DFT results

Within HSE06, orthorhombic barium silicide is found to have a calculated E_gap of 1.37 eV. In the lab, it shows a band gap of 1.24 eV (diffuse reflectance).
Within r2SCAN+D3(BJ)-ATM, LaInOSe₂ (space group #39) is found to have a calculated min. direct gap of 1.260 eV.